{"compound": "PtV2O6", "space_group": "Cmmm", "method": "PBE+U", "V/N [Å³ per atom]": 24}
{"compound": "La3Pb", "space_group": "Pm-3m, No. 221", "method": "DFT (PBEsol)", "remark": "doubtful", "mean carrier speed at the Fermi energy [10⁵ m/s]": 3.017}
{"compound": "BaSrMgO3", "space_group": "Imm2, No. 44", "method": "DFT (PBEsol)", "V/N [Å³ per atom]": 16}
{"compound": "ordered Si2.5Ge0.5C2", "space_group": "R3m, No. 160", "method": "r²SCAN+rVV10", "density of states within about 0.2 eV of the Fermi energy [states/eV per atom]": 0.175}
{"compound": "Nb3AsP2", "space_group": "Cm", "system": "+3% biaxial strain in the (001) plane", "method": "LAK", "density of states within about 0.4 eV of the Fermi energy [states/eV per atom]": 0.229}
{"compound": "GaAl2B2As5", "space_group": "Imm2", "method": "MACE-MPA-0+D3(BJ) (machine-learned potential)", "V/N [Å³ per atom]": 19}
{"compound": "ordered CdTe0.25Se0.5S0.25", "space_group": "P-42m, No. 111", "method": "PET-OMat-S+D3(BJ) (machine-learned potential)", "Voigt–Reuss–Hill shear modulus [GPa]": 13.17, "Young's modulus (Voigt–Reuss–Hill average) [GPa]": 36.22, "c11 [GPa]": 57.99, "c12 [GPa]": 43.12, "c13 [GPa]": 43.32, "c33 [GPa]": 58.90}
{"compound": "Hf4TiCN4", "space_group": "R3m, No. 160", "system": "+1.5% uniaxial strain along [11-20], other dimensions held", "method": "DFT (PBE)", "nearest-neighbor distance averaged over all atoms [angstrom]": 2.235, "d_min(C–first shell) [angstrom]": 2.189, "longest C bond length in the first coordination shell [angstrom]": 2.260}
{"compound": "cuprite cuprous oxide", "method": "DFT (PBEsol)", "V/N [Å³ per atom]": 13, "experiment": "volume 12.96 Å³/atom (diffraction)"}
{"compound": "Zn4S3Se", "space_group": "P3m1", "system": "-2% biaxial strain in the (0001) plane", "method": "Stillinger-Weber (force field)", "V/N [Å³ per atom]": 20}
{"compound": "rutile germanium dioxide", "space_group": "P42/mnm, No. 136", "system": "started as rutile", "method": "PBE+D3(BJ)", "V/N [Å³ per atom]": 10, "experiment": "volume 9.26 Å³/atom (diffraction)"}
{"compound": "ordered SnS0.5Se1.5", "space_group": "P3m1, No. 156", "method": "r²SCAN+rVV10", "density of states within about 0.2 eV of the Fermi energy [states/eV per atom]": 0.331}
{"compound": "TiMoCN", "space_group": "P3m1, No. 156", "system": "-1% uniaxial strain along [0001]", "method": "DFT (PBEsol)", "density of states within about 0.2 eV of the Fermi energy [states/eV per atom]": 0.862, "mean carrier speed at the Fermi energy [10⁵ m/s]": 2.643, "strain-induced change in total energy [meV atom⁻¹]": 1.229, "uniaxial stress (+ tensile, − compressive) [GPa]": -4.166}
{"compound": "orthorhombic tridymite (silica)", "space_group": "C2221, No. 20", "system": "+2% biaxial strain in the (001) plane", "method": "HSE06@PBE", "calculated lowest direct bandgap [eV]": 7.210, "experiment": "unstrained SiO2 (P42/mnm): optical gap 8.75 eV (single crystal, 290 K, optical absorption threshold)"}
{"compound": "calcite-type aluminum orthoborate", "space_group": "R-3c, No. 167", "method": "HSE06 hybrid DFT", "calculated lowest direct bandgap [eV]": 7.936}
{"compound": "ordered Cs1.5Rb0.5PtCl6", "space_group": "P-4m2, No. 115", "system": "+2.25% shear strain between [001] and [100]", "method": "HSE06 hybrid DFT", "calculated lowest direct bandgap [eV]": 3.424}
{"compound": "indium bismuthide (InBi)", "space_group": "P4/nmm, No. 129", "method": "DFT (PBEsol)", "cell parameter a [angstrom]": 4.884, "c-axis length [angstrom]": 4.910, "theoretical density [g/cc]": 9.179, "nearest-neighbor distance averaged over all atoms [angstrom]": 3.113, "experiment": "a = 5.01 Å (tetragonal P4/nmm, powder XRD refinement)"}
{"compound": "Co2AgCu3", "space_group": "Pm, No. 6", "method": "DFT-LDA", "density of states within about 0.2 eV of the Fermi energy [states/eV per atom]": 0.895, "spin polarisation in the vicinity of the Fermi level [%]": -58.58, "highest spin magnetic moment among all atomic sites [Bohr magnetons]": 1.474}
{"compound": "PbTiN2", "space_group": "P4/nmm, No. 129", "method": "r2SCAN meta-GGA", "cell parameter a [angstrom]": 3.889, "c-axis length [angstrom]": 7.626, "theoretical density [g/cc]": 8.150, "nearest-neighbor distance averaged over all atoms [angstrom]": 2.055}
{"compound": "In2GeSiO7", "space_group": "Cm, No. 8", "method": "MACE-MPA-0 (machine-learned potential)", "remark": "without LO-TO splitting", "maximum zone-center phonon frequency (no LO-TO splitting) [cm⁻¹]": 1009}
{"compound": "ordered InGa0.5Al0.5O3", "space_group": "Cm, No. 8", "method": "MACE-MPA-0 (machine-learned potential)", "Voigt–Reuss–Hill shear modulus [GPa]": 40.37, "Young's modulus (Voigt–Reuss–Hill average) [GPa]": 110.8}
{"compound": "tin ditelluride (SnTe2)", "space_group": "P-3m1, No. 164", "system": "on the lattice of PtTe2", "method": "SCAN", "density of states within about 0.2 eV of the Fermi energy [states/eV per atom]": 0.379, "mean carrier speed at the Fermi energy [10⁵ m/s]": 12.26}
{"compound": "WSiAs", "space_group": "P4/nmm", "system": "on the lattice of TaSiAs", "method": "PET-OMAD-S (machine-learned potential)", "lowest zone-center optical phonon frequency (negative if imaginary) [cm⁻¹]": 96.02}
{"compound": "antimony (Sb)", "space_group": "P63/mmc, No. 194", "method": "DFT (PBEsol)", "density of states within about 0.2 eV of the Fermi energy [states/eV per atom]": 0.663, "mean carrier speed at the Fermi energy [10⁵ m/s]": 11.27}
{"compound": "ordered AlP0.5As0.5", "space_group": "R3m, No. 160", "system": "+1% uniaxial strain along [0001]", "method": "DFT (PBEsol)", "cell parameter a [angstrom]": 3.932, "c-axis length [angstrom]": 19.49, "theoretical density [g/cc]": 3.052, "nearest-neighbor distance averaged over all atoms [angstrom]": 2.398, "d_min(Al–first shell) [angstrom]": 2.381, "longest Al bond length in the first coordination shell [angstrom]": 2.468}
{"compound": "2H-LiNbS2", "system": "-1.2% uniaxial strain along [11-20]", "method": "DFT (PBEsol)", "lowest zone-center optical phonon frequency (negative if imaginary) [cm⁻¹]": 61.47}
{"compound": "CoCuSb6", "space_group": "Pmn21, No. 31", "method": "PBE+D3(BJ)", "V/N [Å³ per atom]": 23}
{"compound": "FeCo2Pd", "space_group": "P4mm", "system": "+3.6% biaxial strain in the (110) plane", "method": "DFT (PBE)", "out-of-plane strain normal to (110) [%]": -4.621}
{"compound": "B1 lithium fluoride", "method": "r2SCAN meta-GGA", "V/N [Å³ per atom]": 8, "experiment": "volume 8.17 Å³/atom (diffraction)"}
{"compound": "InGaO3", "space_group": "R3c, No. 161", "system": "+3% biaxial strain in the (11-20) plane", "method": "PW91", "calculated lowest direct bandgap [eV]": 1.033, "experiment": "unstrained InGaO3 (β-Ga2O3 type, C2/m): band gap 3.3 eV (approximate)"}
{"compound": "Pt3Co5Si8", "space_group": "Cm, No. 8", "method": "DFT (PBEsol)", "remark": "doubtful: it includes the strain energy of another functional's geometry", "formation energy from the elements [eV atom⁻¹]": -0.7}
{"compound": "Ti2NbCo4Al5", "space_group": "Pm", "system": "-2.25% biaxial strain in the (100) plane", "method": "DFT (PBE)", "density of states within about 0.4 eV of the Fermi energy [states/eV per atom]": 0.765}